DFT results

Q: What does r2SCAN meta-GGA give for C₂MgMnO₆ (R-3)?
A: The volume is 10 Å³ per atom.

Task: estimate the PET-MAD-S 1.6 (machine-learned potential) result for Rh₂TiW₃ (Fmm2).
Answer: volume 16 Å³ per atom

Task: estimate the r2SCAN+rVV10 result for 21R-SiC (R3m).
Answer: volume 10 Å³ per atom
When SiC (P3m1) is measured, the volume is 10.34 Å³/atom (diffraction).

Task: estimate the DFT-LDA result for As₂GaTi₆ (P-62m).
Answer: volume 15 Å³ per atom

Task: estimate the PET-MAD-S 1.6+D3(BJ) (machine-learned potential) result for AgCuGa₂STe₃ (Cm) (+3% biaxial strain in the (001) plane).
Answer: volume 27 Å³ per atom

Task: estimate the vdW-DF2 result for CsH2N (Cm) (+2% biaxial strain in the (100) plane).
Answer: volume 20 Å³ per atom

Q: What does r2SCAN meta-GGA give for LaTiSiGe2 (I-4m2)?
A: The volume is 20 Å³ per atom.

Q: What does TM give for B3 BeTe (-0.75% uniaxial strain along [001])?
A: The volume is 22 Å³ per atom.

Q: What does r2SCAN meta-GGA give for AsGeV₆ (Pm-3)?
A: The volume is 13 Å³ per atom.

Q: What does OFR2 give for Au₂Pd₃Zr (Cmmm) (-1% biaxial strain in the (001) plane)?
A: The volume is 16 Å³ per atom.

Task: estimate the r2SCAN+rVV10 result for Ge₂SSe₃ (P-1).
Answer: volume 23 Å³ per atom

Q: What does r2SCAN-L give for MgAuZn2 (I4/mmm)?
A: The volume is 16 Å³ per atom.

Q: What does PET-OMat-S (machine-learned potential) give for CsLaS₂ (R-3m)?
A: The volume is 33 Å³ per atom.

Task: estimate the r2SCAN+rVV10 result for Ge2STe (R3m).
Answer: volume 24 Å³ per atom

Q: What does PET-OMat-S (machine-learned potential) give for Al₆Ga₂Mn (P-62m)?
A: The volume is 16 Å³ per atom.

Task: estimate the HISS result for Ba₂Ca₆La₃Sr (I4mm) (+3% biaxial strain in the (110) plane).
Answer: volume 49 Å³ per atom